Calculated properties

According to r²SCAN+rVV10, HgZnGe2Sb4 [I-4] has a crystallographic density Dx of 6.32 g/cm^3, an energy above the convex hull of competing phases of 61 meV atom⁻¹, an atomization energy per atom of 2.68 eV per atom and a total density of states (TDOS) at EF of 0.00 per eV per atom.
At the HSE06, as a correction to r²SCAN+rVV10 level, the orthorhombic strontium bismuth tantalate(100) surface [#36] shows an IP_HSE06 of 8.57 eV and an electron affinity (EA) from the HSE06 hybrid functional of 4.82 eV. As measured, SrBi2Ta2O9 (Cmc21) has an electron affinity of 3.4 eV (film, XPS).
At the HSE06 hybrid DFT level, VCa3N3 [#63] shows a calculated energy band gap of 1.89 eV.
According to DD-r²SCANH with spin-orbit coupling, WTaKO6 [#46] has a DD-r²SCANH Eg(min. direct) − Eg(fundamental) of 0.23 eV.
At the r2SCAN meta-GGA level, the Pd2Lu7Te2(013) surface [#44] shows a surface energy per unit area of 0.93 J m⁻².
At the r²SCAN+rVV10 level, FeAsTe [#14] shows a minimum site-exchange energy of two unlike atoms of 0.57 eV.
At the r2SCAN meta-GGA level, VMnLa2O6 [#14] shows a bulk modulus B0 of 157 GPa.
At the HSE06 hybrid DFT level, strontium dialuminate [#15] shows a magnetic moment per atom of 0.00 Bohr magnetons per atom.
According to r²SCAN+U+rVV10, chromium metaphosphate [#9] has a ΔHf of -2.40 eV per atom.
At the r²SCAN+rVV10 level, the SnAg3Li3(11-20) surface [#176] shows a workfunction of 3.48 eV.
According to r²SCAN+rVV10, against HSE06's band edges, the Na_Pb defect in Pb3K2I8 [#12] has an acceptor ionisation energy (EA − EV) of 0.84 eV and a depth of the deepest CTL from the closest band edge of 0.84 eV.
At the r2SCAN meta-GGA level, wurtzite-stannite HgAg2GeS4 shows a crystallographic density Dx of 5.54 g/cm^3, an energy above the convex hull of competing phases of -6 meV atom⁻¹ and an atomization energy per atom of 3.03 eV per atom. Experiment gives HgAg2GeS4 (orthorhombic) a density of 5.629 g/cm³ (calculated from X-ray cell).
According to r2SCAN meta-GGA, the Zn7Mg2(01-12) surface [#166] (remark: perhaps lowered by a distortion) has a surface energy per unit area of 0.90 J m⁻².
At the r2SCAN meta-GGA level, the chalcopyrite cadmium tin arsenide(001) surface shows a surface energy per unit area of 0.62 J m⁻².
According to r2SCAN meta-GGA, Sr2Pt3CuSi4 [P-4m2] has a crystallographic density Dx of 8.58 g/cm^3, an energy above the convex hull of competing phases of 21 meV atom⁻¹, an atomization energy per atom of 5.15 eV per atom and a total density of states (TDOS) at EF of 0.41 per eV per atom.
At the the study of doping limits (r²SCAN, against HSE06's band edges) level, InZnAgS3 [#8] shows an n-type dopability limit below the conduction-band minimum (CBM) of 0.176 eV and a p-type pinning energy relative to the VBM of 0.24 eV.
At the r2SCAN meta-GGA level, the WFeNdNaO6(001) surface [#4] (remark: may be polar) shows a surface energy per unit area of 1.07 J m⁻².
At the r2SCAN meta-GGA level, Pt2Ca5 [#15] shows a calculated energy band gap of 0.00 eV.
At the DFT-LDA level, the A15 Nb3Te(210) surface shows a workfunction of 4.23 eV.
At the r²SCAN+rVV10 level, Tb2Cs3Br9 [#167] shows a V/N of 36.2 Å³/atom. As measured, it has a volume of 36.05 Å³/atom (diffraction).
According to HSE06 hybrid DFT, Mg4Te3S [P-43m] has a calculated Eg (direct) of 2.87 eV.
At the r²SCANh level, Li16Tl15Zn16AuS32 [P1] shows a crystallographic density Dx of 5.36 g/cm^3.
At the r²SCAN+rVV10 level, Bi5Ba8Te [#82] shows a ΔHf of -1.33 eV per atom.
At the r2SCAN meta-GGA level, wurtzite BP [P63mc] shows a G of 174 GPa and a tensile modulus of 389 GPa. Measurements on BP (F-43m) find a shear modulus of 136 GPa and a Young's modulus of 324 GPa.